Simulation summary

| crystal | symmetry | system | functional | remark | result | measured |
|---|---|---|---|---|---|---|
| trigonal PtNiCuAl3 | P3m1, trigonal | - | TPSS | - | density of states within about 0.2 eV of the Fermi energy 0.249 states/eV per atom | - |
| tetragonal LaTiO2Se | P4/mmm, tetragonal | on the lattice of LaTiO2S | r2SCAN+rVV10 | - | density of states within about 0.2 eV of the Fermi energy 0.345 states/eV per atom | - |
| rhombohedral ScBN2 | R-3m, rhombohedral | - | LDA | doubtful | density of states within about 0.2 eV of the Fermi energy 0.189 states/eV per atom | - |
| hcp Fe | P63/mmc | - | PBE | - | density of states within about 0.2 eV of the Fermi energy 1.271 states/eV per atom; ⟨vF⟩ 3.490 10⁵ m/s; VRH shear modulus G 182.4 GPa; Young's modulus (Voigt–Reuss–Hill average) 452.3 GPa; total energy with respect to the body-centered cubic phase 91.34 meV per atom | Fe (Im-3m): shear modulus = 80.26 GPa (298 K); Fe (α, Im-3m): Young's modulus = 210 GPa (293 K) |
| monoclinic ZrTa3Si4 | Pm, monoclinic | +1.8% shear strain between [001] and [010] | PBEsol | - | density of states within about 0.2 eV of the Fermi energy 0.490 states/eV per atom; energy difference ΔE with respect to the unstrained lattice 2.232 meV per atom; shear stress τ 2.562 GPa | - |
| orthorhombic W2CoAg | Pmmm, orthorhombic | - | LAK | - | density of states within about 0.2 eV of the Fermi energy 0.628 states/eV per atom; ⟨vF⟩ 4.165 10⁵ m/s; spin polarisation near the Fermi level 17.89 %; highest spin magnetic moment among all atomic sites 1.783 Bohr magnetons | - |
| hexagonal SnZnO2 | P-6m2, hexagonal | on the lattice of CuZnO2 | PBEsol | - | density of states within about 0.2 eV of the Fermi energy 0.213 states/eV per atom; ⟨vF⟩ 5.213 10⁵ m/s | - |
| CdSn2As2 | R-3m | - | PBEsol | - | density of states within about 0.2 eV of the Fermi energy 0.276 states/eV per atom | - |
| trigonal TaNb2C3 | P-3m1, trigonal | - | LAK | - | density of states within about 0.2 eV of the Fermi energy 0.322 states/eV per atom | - |
| Pd2Ni2SiGe3 | Pm | - | PBEsol | - | density of states within about 0.2 eV of the Fermi energy 0.294 states/eV per atom | - |
| monoclinic Co2Pt2PdNi | C2/m, monoclinic | at 3 GPa | LDA | - | density of states within about 0.2 eV of the Fermi energy 1.145 states/eV per atom; spin polarisation near the Fermi level -53.76 %; highest spin magnetic moment among all atomic sites 1.859 Bohr magnetons | - |
| orthorhombic Ta2VC3 | Immm, orthorhombic | - | r²SCAN | - | density of states within about 0.2 eV of the Fermi energy 0.422 states/eV per atom | - |
| face-centered cubic Ir | - | - | PW91 | - | density of states within about 0.2 eV of the Fermi energy 0.947 states/eV per atom; ⟨vF⟩ 7.687 10⁵ m/s; orientationally averaged unscreened plasma frequency 10.48 eV; product of resistivity and electron mean free path, averaged over directions 3.720 10⁻¹⁶ Ω m² | Ir (Fm-3m): product of resistivity and mean free path = 3.8 10⁻¹⁶ Ω m² (film, 295 K, by Fuchs' model, Fuchs-Sondheimer fit of resistivity against thickness) |
| tetragonal SnCdS2 | P4/mmm, tetragonal | - | PBE | - | density of states within about 0.2 eV of the Fermi energy 0.180 states/eV per atom | - |
| orthorhombic TiSi | Cmmm, orthorhombic | -1% biaxial strain in the (001) plane | WC | - | density of states within about 0.2 eV of the Fermi energy 0.553 states/eV per atom | - |
| PtPd2NiSi4 | Pm | - | PBE | - | density of states within about 0.2 eV of the Fermi energy 0.304 states/eV per atom | - |
| orthorhombic Hf4NbN5 | Immm, orthorhombic | - | r2SCAN+rVV10 | - | density of states within about 0.2 eV of the Fermi energy 0.336 states/eV per atom | - |
| CsCl-type ZrNi | - | - | revTPSS | - | density of states within about 0.2 eV of the Fermi energy 1.155 states/eV per atom; ⟨vF⟩ 4.281 10⁵ m/s | - |
| tetragonal MnFeCo3Ni3 | P4mm, tetragonal | - | r²SCAN | - | density of states within about 0.2 eV of the Fermi energy 0.637 states/eV per atom; spin polarisation near the Fermi level -51.38 %; highest spin magnetic moment among all atomic sites 3.682 Bohr magnetons | - |
| CoNiGeSi | Pmc21 | +1.5% uniaxial strain along [100] | PBEsol | - | density of states within about 0.2 eV of the Fermi energy 0.348 states/eV per atom; energy difference ΔE with respect to the unstrained lattice 0.795 meV per atom; axial stress under uniaxial loading (tensile positive) 0.922 GPa | - |
| orthorhombic CdSn2CuO4 | Pmm2, orthorhombic | at 6 GPa | PBE+rVV10L | - | density of states within about 0.2 eV of the Fermi energy 0.495 states/eV per atom | - |
| trigonal CrMoN2 | P-3m1, trigonal | -0.5% biaxial strain in the (10-10) plane | PBE | doubtful | density of states within about 0.2 eV of the Fermi energy 0.679 states/eV per atom; ⟨vF⟩ 4.336 10⁵ m/s; energy difference ΔE with respect to the unstrained lattice 1.168 meV per atom; direction-averaged in-plane stress σip (positive for tension) -3.865 GPa | - |
| trigonal ordered W0.5Mo0.5N | P3m1, trigonal | - | vdW-DF-cx | - | density of states within about 0.2 eV of the Fermi energy 0.329 states/eV per atom | - |
| monoclinic AuAg7InSn | Pm, monoclinic | +1.6% uniaxial strain along [001], other dimensions held | PBEsol | - | density of states within about 0.2 eV of the Fermi energy 0.316 states/eV per atom; energy difference ΔE with respect to the unstrained lattice 1.931 meV per atom; axial stress under uniaxial loading (tensile positive) 2.076 GPa | - |
| tetragonal BaNi2P2 | I4/mmm, tetragonal | +1% biaxial strain in the (001) plane | PBE | - | density of states within about 0.2 eV of the Fermi energy 0.729 states/eV per atom; energy difference ΔE with respect to the unstrained lattice 1.191 meV per atom; direction-averaged in-plane stress σip (positive for tension) 1.115 GPa | - |
| tetragonal HfZr2TaN4 | P4mm, tetragonal | - | LAK | - | density of states within about 0.2 eV of the Fermi energy 0.329 states/eV per atom | - |
| rhombohedral ordered Sn0.2Si0.3Ge0.5 | R3m, rhombohedral | - | rev-vdW-DF2 | - | density of states within about 0.2 eV of the Fermi energy 0.070 states/eV per atom | - |
| orthorhombic LaAg2 | Imma, orthorhombic | +2% biaxial strain in the (010) plane | r²SCAN | - | density of states within about 0.2 eV of the Fermi energy 0.844 states/eV per atom; energy difference ΔE with respect to the unstrained lattice 6.158 meV per atom; direction-averaged in-plane stress σip (positive for tension) 1.931 GPa | - |
| tetragonal Rb2Sn2H5Br | P4/mmm, tetragonal | at 1 GPa | PBE | doubtful | density of states within about 0.2 eV of the Fermi energy 0.059 states/eV per atom | - |
| NbSnS2Se2 | P3m1 | - | r2SCAN+D3(BJ) | - | density of states within about 0.2 eV of the Fermi energy 0.395 states/eV per atom | - |
| NiSi2 | Fm-3m | at 8 GPa | LDA | - | density of states within about 0.2 eV of the Fermi energy 0.292 states/eV per atom; ⟨vF⟩ 6.670 10⁵ m/s | - |
| 2H-NbSe2 | P6_3/mmc, hexagonal | - | optB88-vdW | - | density of states within about 0.2 eV of the Fermi energy 0.919 states/eV per atom | - |